Calculated properties

MACE-MPA-0+D3(BJ) (machine-learned potential) predicts that PtS$_{2}$ (P$\bar{3}$m1) (uniaxially strained by +1% along [1$\bar{1}$00]) (remark: doubtful: it relaxed to a cell whose proportions differ from the given one's by over 8%) has a frequency of the lowest Γ-point optical mode (negative values denote imaginary frequencies) of 274.8 cm⁻¹. DFT (PBEsol) predicts that HfCoNiSi$_{2}$ (I$\bar{4}$m2) has a net spin moment of 0.09 μB/atom. MACE-MPA-0 (machine-learned potential) gives SrCu4As2 (R-3m) (-2% biaxial strain in the (0001) plane) an atomic volume of 16.8 Å^3/atom. As measured, unstrained SrCu4As2 (R-3m) has a volume of 17.08 Å³/atom (diffraction). r2SCAN meta-GGA gives B2 W$_{0.5}$Mo$_{0.5}$ a ΔE$_{f}$ of -0.01 eV/atom. DFT (PBEsol) predicts that ZrN (P6$_{3}$/mmc) (input structure in space group P63/mmc) has a density of states within about 0.2 eV of the Fermi energy of 0.261 states/eV per atom and an energy difference ΔE vs. the rock salt (B1) structure of 48.33 meV/atom. DFT (PBEsol) predicts that ordered Ge$_{0.5}$SiSn$_{0.5}$C (Imm2) (at a pressure of 3 GPa) has a density of states within about 0.2 eV of the Fermi energy of 0.243 states/eV per atom. r2SCAN meta-GGA gives VAl$_{2}$Ge (P4/mmm) an atomic volume of 14.8 Å^3/atom. DFT-LDA predicts that SnSTe (P$\bar{6}$m2) has a density of states within about 0.2 eV of the Fermi energy of 0.434 states/eV per atom. r2SCAN meta-GGA gives MgY2O4 (I4/mmm) an atomic volume of 11.9 Å^3/atom. r2SCAN+D3(BJ) predicts that hexagonal GaTe (P6$_{3}$/mmc) (remark: doubtful: it includes the strain energy of another functional's geometry) has a ΔE$_{f}$ of -0.41 eV/atom. In experiments on GaTe (C2/m), the formation enthalpy is -78 kJ/mol (298 K, calorimetry). MACE-MPA-0 (machine-learned potential) predicts that Pt$_{3}$Ge (C2/m) (at a pressure of 12 GPa) (remark: doubtful) has an atomic volume of 14.8 Å^3/atom. DFT (PBEsol) predicts that HgZnO2 (P3m1) has an atomic volume of 14.1 Å^3/atom. r2SCAN meta-GGA gives berlinite (AlPO$_{4}$) (under biaxial strain of -2.4% in the (11$\bar{2}$0) plane) a calculated minimum direct band gap of 6.732 eV. DFT (PBEsol) predicts that W$_{3}$Ag (Cmmm) (at a pressure of 1.5 GPa) has an atomic volume of 15.8 Å^3/atom. PBE0 predicts that ordered In$_{0.25}$Ga$_{0.75}$Se (P3m1) has a calculated bandgap energy of 2.06 eV. revTPSS gives tetragonal PbTiO$_{3}$ a calculated minimum direct band gap of 2.302 eV. MACE-MPA-0 (machine-learned potential) gives RuTa$_{2}$NbO$_{8}$ (Cmmm) an arithmetic mean of the Voigt and Reuss shear moduli of 66.33 GPa, an E$_{Hill}$ of 179.9 GPa, a Poisson's ratio (Voigt–Reuss–Hill average) of 0.356, a longitudinal sound speed in the polycrystalline material of 6.093 km/s, an aggregate shear-wave velocity V$_{S}$ of 2.879 km/s and an elastic-constant Debye temperature T$_{D}$ of 423.4 K. revTPSS predicts that InAgSi$_{2}$O$_{6}$ (I$\bar{4}$2m) (remark: doubtful: it includes the strain energy of another functional's geometry) has a ΔE$_{f}$ of -1.78 eV/atom. MACE-MPA-0 (machine-learned potential) predicts that Al$_{2}$AsBi (R3m) has an atomic volume of 27.8 Å^3/atom. PET-MAD-S 1.6 (machine-learned potential) gives NbMoN$_{2}$ (Cm) (+2% equibiaxial strain in (001), other strain components zero) a strain-induced change in total energy of 18.24 meV/atom and an avg. in-plane stress (+ = tension) of 13.73 GPa. rev-vdW-DF2 gives ScB$_{2}$N$_{3}$ (Amm2) a ΔE$_{f}$ of -0.99 eV/atom. DFT (PBEsol) gives ZrScInC (P-6m2) (-2% biaxial strain in the (10-10) plane) a density of states within about 0.2 eV of the Fermi energy of 0.596 states/eV per atom, a strain-induced change in total energy of 11.00 meV/atom and an avg. in-plane stress (+ = tension) of -4.973 GPa. r2SCAN meta-GGA predicts that K2AgI3 (P-3m1) has an effective mass of electrons of 0.33 m0. DFT-LDA predicts that GaSb (Pa$\bar{3}$) (at a pressure of 2 GPa) has an atomic volume of 24.6 Å^3/atom. GW (G₀W₀@PBE) predicts that Ga3AlN4 (P-43m) (+2% biaxial strain in the (001) plane) has a calculated bandgap energy of 3.37 eV. In experiments on Al0.25Ga0.75N (alloy, amorphous), the optical gap is 4.1 eV (film, from transmission cutoff near 300 nm, UV-visible transmission). PBE+D3(BJ) predicts that Bi$_{4}$AsTe$_{4}$Cl (C2/m) (-3% equibiaxial strain in (100), other strain components zero) has a strain-induced change in total energy of 18.74 meV/atom and an avg. in-plane stress (+ = tension) of -3.249 GPa. HSE06 hybrid DFT predicts that ordered Si$_{0.75}$Ge$_{0.25}$O$_{2}$ (C2) has a calculated bandgap energy of 6.74 eV. MACE-MPA-0 (machine-learned potential) predicts that Cd2AsBr (P3m1) has a frequency of the lowest Γ-point optical mode (negative values denote imaginary frequencies) of 27.54 cm⁻¹. PET-OMat-S (machine-learned potential) predicts that Sc$_{2}$Ni$_{2}$SnTe (R3m) has a bulk modulus B$_{0}$ of 88 GPa. PBE+U predicts that GdCuS$_{2}$ (P2$_{1}$/c) has a highest spin moment of any atom of 6.870 Bohr magnetons. DFT (PBEsol) predicts that BaTi$_{2}$HfO$_{6}$ (R32) (at a pressure of 6 GPa) has an atomic volume of 11.5 Å^3/atom. DFT (PBEsol) predicts that ordered LaAl$_{0.5}$Ga$_{0.5}$O$_{3}$ (R$\bar{3}$) (at a pressure of 15 GPa) (remark: doubtful) has a hole effective mass (harmonic mean over directions) of 1.191 m0.